{"compound": "rhombohedral silver(I) triflate", "space_group": "R-3", "method": "HSE06 hybrid DFT", "calculated E_g (direct) [eV]": 5.45}
{"compound": "monoclinic ordered Ga0.5Al1.5O3", "space_group": "Cm", "experimental value": "Ga0.5Al1.5O3 (alloy, R-3c): band gap 7.88 eV (film, XPS energy-loss onset)", "method": "HSE06 hybrid DFT", "calculated E_g (direct) [eV]": 5.88}
{"compound": "triclinic Sr6Nb2O11", "space_group": "P1", "method": "HSE06 hybrid DFT", "calculated E_g (direct) [eV]": 5.13}
{"compound": "rhombohedral La7BiO12", "space_group": "R-3", "method": "HSE06 hybrid DFT", "calculated E_g (direct) [eV]": 4.40}